{"compound": "orthorhombic Sc4P3S", "space_group": "Cmmm", "method": "r²SCAN", "enthalpy of formation [eV per atom]": -1.88}
{"compound": "tetragonal Sc6In4GaSn", "space_group": "I4/mmm", "method": "PBEsol", "enthalpy of formation [eV per atom]": -0.54}
{"compound": "tetragonal NaHgPS4", "space_group": "I-4", "method": "PBEsol", "enthalpy of formation [eV per atom]": -0.47}
{"compound": "trigonal In2Ga2STe3", "space_group": "P3m1", "method": "HSE06+D3(BJ)", "enthalpy of formation [eV per atom]": -0.44}
{"compound": "MgRu2Ge2", "space_group": "I4/mmm", "method": "MACE-MPA-0 (machine-learned potential)", "enthalpy of formation [eV per atom]": -0.22}
{"compound": "trigonal MoZr3STe7", "space_group": "P3m1", "method": "HSE06", "remark": "doubtful: it includes the strain energy of another functional's geometry", "enthalpy of formation [eV per atom]": -0.86}
{"compound": "hexagonal CsICl2", "space_group": "P6_3/mmc", "method": "PET-OMat-S (machine-learned potential)", "enthalpy of formation [eV per atom]": -1.34, "experimental value": "CsICl2 (R-3m): formation enthalpy -511 kJ/mol (powder, reaction calorimetry with aqueous silver nitrate)"}
{"compound": "cubic Li4MgZn3As4", "space_group": "P-43m", "method": "PBEsol", "enthalpy of formation [eV per atom]": -0.55}
{"compound": "ZrTi2NbGe2", "space_group": "P4mm", "method": "PBEsol", "enthalpy of formation [eV per atom]": -0.69}
{"compound": "trigonal FeCu3Si6N6", "space_group": "P-31m", "method": "SCAN", "remark": "doubtful: it includes the strain energy of another functional's geometry", "enthalpy of formation [eV per atom]": 0.68}
{"compound": "cubic Ca2Sn", "space_group": "Fm-3m", "method": "LDA", "enthalpy of formation [eV per atom]": -0.68}
{"compound": "tetragonal Li3SbSe4", "space_group": "I-42m", "method": "PBEsol", "enthalpy of formation [eV per atom]": -0.73}